GGA-PBEsol gives Ba3ZnAs2O [P4/mmm, No. 123] (P = 2 GPa) a cell volume per atom of 30.5 A^3/atom.
r²SCAN predicts that BaRuF6 [R-3m, No. 166] has a total magnetic moment per atom of 0.25 μB/atom.
SCAN+rVV10 gives ordered Mg0.5Cd0.25Zn0.25S [P3m1, No. 156] (P3m1 ordering, 30% unlike pairs) (remark: doubtful: it includes the strain energy of another functional's geometry) an E_form of -1.27 eV/atom.
GGA-PBEsol gives Mg2PbCl6 [P-31m, No. 162] (remark: doubtful) a directional harmonic mean hole mass ⟨1/m_h*⟩⁻¹ of 1.272 mₑ.
GGA-PBEsol gives Al2GaPAs2 [Imm2] (+4.5% shear strain between [100] and [001]) a directional harmonic mean hole mass ⟨1/m_h*⟩⁻¹ of 0.230 mₑ, a strain energy per atom of 7.676 meV per atom and a shear stress τ of 2.486 GPa.
GGA-PBEsol gives Hf3TaBi2As2 [P3m1, No. 156] a cell volume per atom of 21.4 A^3/atom.
M06-SX predicts that Pb3CdSSe3 [Imm2, No. 44] (uniaxially strained by +1% along [100]) has a computed minimum vertical band gap of 1.715 eV.
DFT-LDA predicts that Ru2PtNiAl4 [P4mm, No. 99] has a DOS near E_F (about ±0.2 eV) of 0.400 states/eV per atom.
DFT-LDA gives hafnium silicon selenide (HfSiSe) [P4/nmm, No. 129] a frequency of the lowest Γ-point optical mode (negative values denote imaginary frequencies) of 98.28 1/cm.
r²SCAN gives Ir3Co4Ni [P4mm, No. 99] a total magnetic moment per atom of 1.38 μB/atom.
rigid-ion Morse (force field) predicts that Ba4Sn3O10 [I4/mmm, No. 139] (remark: without LO-TO splitting) has a highest-frequency Γ mode without LO–TO splitting of 672 1/cm.
r²SCAN predicts that LaPdAl [Pnma] (on the lattice of GdPdAl) has a DOS near E_F (about ±0.4 eV) of 0.415 states/eV per atom.
r²SCAN gives ordered Ga0.8Al0.2As0.2P0.8 [Imm2, No. 44] an E_form of -0.55 eV/atom.
BEEF-vdW gives Au3Cu3Ga2 [Pmmm, No. 47] a DOS near E_F (about ±0.2 eV) of 0.312 states/eV per atom.
r²SCAN predicts that Ba3Ta2CrO9 [P-3m1, No. 164] (+2% strain along [0001], no Poisson relaxation) (remark: doubtful) has a spin polarisation near the Fermi level of -48.05 %.
GGA-PBEsol predicts that MgZr2Mo [P4/mmm, No. 123] has an E_form of -0.01 eV/atom.
HSE predicts that Cu2AlInO4 [R-3m] (on the lattice of Cu2InGaO4) has an incompressibility of 131 GPa.
MACE-MPA-0 (machine-learned potential) gives YAuCu4 [F-43m, No. 216] a frequency of the lowest Γ-point optical mode (negative values denote imaginary frequencies) of 77.40 1/cm.
r²SCAN gives Ru9Ni [P-6m2, No. 187] (-3.6% (0001) biaxial strain) an ε_zz (z normal to the (0001) plane) of 2.145 %.
r²SCAN gives W2RuCo [P4/mmm] a DOS near E_F (about ±0.2 eV) of 0.754 states/eV per atom, an average Fermi velocity of 5.267 10⁵ m/s, a G_Hill of 132.2 GPa, a VRH-averaged elastic modulus E of 347.6 GPa, a single-crystal elastic constant C11 of 410.1 GPa and a single-crystal elastic constant C12 of 306.9 GPa.
SevenNet-0 (machine-learned potential) gives Sc2PtAgAl4 [Amm2, No. 38] a frequency of the lowest Γ-point optical mode (negative values denote imaginary frequencies) of 65.91 1/cm.
TPSS gives ordered FeS0.25Te0.75 [P4mm, No. 99] a total magnetic moment per atom of 1.03 μB/atom.
PBEsol+DMFT predicts that W7Rh6 [R-3m, No. 166] (cell parameters taken from Hf7Rh6) has a computed band-gap energy of 0.00 eV.
r²SCAN gives Pt2Pd3Si4 [P3m1, No. 156] a DOS near E_F (about ±0.2 eV) of 0.388 states/eV per atom.
r²SCAN predicts that Ir8AgAu [P2/m, No. 10] has a calculated density of 20.75 g/cm³, a nearest-neighbor distance averaged over all atoms of 2.690 Å, a unit cell dimension a of 4.744 Å, a b of 2.739 Å, a lattice constant c of 11.46 Å and a lattice parameter β (conventional cell) of 98.06 °.
DFT-LDA gives FePt3 [I4/mmm] a total magnetic moment per atom of 0.89 μB/atom. Experiment gives Fe0.25Pt0.75 (alloy, Fm-3m) a saturation moment per atom of 0.94 μB (4.2 K, magnetization).
MACE-MPA-0 (machine-learned potential) predicts that ordered Ta0.5Nb0.5Co2 [P-6m2, No. 187] has a shear sound speed (polycrystalline) of 2.476 km/s and a θ_D from the mean sound velocity of 354.7 K.
r2SCAN+D3(BJ) gives orthorhombic bismuth sulphide a cell volume per atom of 25.0 A^3/atom. In experiments on it, the volume is 25.35 Å³/atom (diffraction).
PET-MAD-S 1.6 (machine-learned potential) gives ScNbRuIn [P4mm] a single-crystal elastic constant C44 of 52.93 GPa, a ν_H of 0.281, an aggregate compressional wave velocity V_P of 4.674 km/s, a shear sound speed (polycrystalline) of 2.582 km/s and a θ_D from the mean sound velocity of 322.6 K.
GGA-PBEsol predicts that NpCuNO [P4/nmm, No. 129] has a total magnetic moment per atom of 0.75 μB/atom.
HSE predicts that Rh4PtNi [Pm, No. 6] (remark: doubtful: it includes the strain energy of another functional's geometry) has an E_form of -0.10 eV/atom.
r²SCAN predicts that BiGa2AlN4 [Fmm2, No. 42] has a total energy with respect to the I-4-ordered phase of -7.022 meV per atom.